{"compound": "cubic boron nitride (110)", "system": "12.8 Å thick", "method": "HSE06@PBE", "theoretical E_gap [eV]": 3.98, "lab value": "bulk BN (β, F-43m): band gap 6.27 eV (indirect)"}
{"compound": "HfZr2N4", "space_group": "Imma", "method": "HSE06@PBE", "theoretical E_gap [eV]": 1.82}
{"compound": "MgZnBr4", "space_group": "C2/m", "system": "sheet, 3 layers", "method": "PBE+D3(BJ)", "theoretical E_gap [eV]": 3.42}
{"compound": "CsCl-type rubidium iodide (110)", "space_group": "Pm3̄m, no. 221", "system": "9.2 Å thick", "method": "GGA-PBEsol", "theoretical E_gap [eV]": 3.13, "lab value": "bulk RbI (rocksalt, Fm-3m): band gap 6.1 eV"}
{"compound": "Ta2O5", "space_group": "Pmmn", "system": "(010) surface, 13.1 Å film", "method": "revPBE", "theoretical E_gap [eV]": 0.99, "lab value": "Ta2O5 (phase not stated): band gap 4.0 eV (n-type)"}
{"compound": "AsS₆TaV₂", "space_group": "Cm, no. 8", "system": "nanosheet, 1 monolayer", "method": "PBE+D3(BJ)", "theoretical E_gap [eV]": 0.18}
{"compound": "TiNbC2", "space_group": "R-3m", "system": "(10-10) surface, 4.5 Å film", "method": "r²SCAN+rVV10", "theoretical E_gap [eV]": 0.00}
{"compound": "AuCd", "system": "(11-20) film, about 8 Å thick, with In for the outermost Cd", "method": "PBE+D4", "theoretical E_gap [eV]": 0.00}
{"compound": "AsAuClLi", "space_group": "Pmmn, no. 59", "method": "PBE+D3(BJ)", "theoretical E_gap [eV]": 0.00}
{"compound": "ordered Ga₀.₆Al₀.₄P₀.₂As₀.₈", "space_group": "Cm, no. 8", "method": "PBE0@PBE", "theoretical E_gap [eV]": 2.39}
{"compound": "ordered Hf₀.₅Ti₀.₅VO₄", "space_group": "Pm, no. 6", "method": "r²SCAN", "theoretical E_gap [eV]": 0.00}
{"compound": "SSeZr", "space_group": "P3m1, no. 156", "method": "HSE06@PBE", "theoretical E_gap [eV]": 1.30, "lab value": "SSeZr (alloy, P-3m1): band gap 1.32 eV (optical absorption)"}
{"compound": "MnSi₂V (100)", "space_group": "P2₁, no. 4", "system": "4.6 Å thick", "method": "GGA-PBEsol", "remark": "doubtful: the gap is so narrow that the bands may be crossed or inverted", "theoretical E_gap [eV]": 0.03}
{"compound": "monoclinic hafnium dioxide (010)", "system": "10.3 Å thick", "method": "HSE06@PBE", "theoretical E_gap [eV]": 3.28, "lab value": "bulk HfO2 (monoclinic, P21/c): band gap 5.7 eV"}
{"compound": "1T-tin(IV) selenide", "space_group": "P3̄m1, no. 164", "method": "HSE03", "theoretical E_gap [eV]": 0.79, "lab value": "optical gap 1.21 eV (300 K, piezoreflectance)"}
{"compound": "M-yttrium tantalate", "space_group": "C2/c, no. 15", "method": "GGA-PBE", "remark": "doubtful", "theoretical E_gap [eV]": 4.05, "lab value": "optical gap 5.0 eV (single crystal, absorption edge from Tauc plots of polarized transmittance)"}